Formula & Symmetry & Method & Volume [Å³/atom] & lab value \\
\hline
layered perovskite RuSr2O4 & I4/mmm, No. 139 & DFT (PBE) & 13.9 & volume = 13.75 Å³/atom (diffraction) \\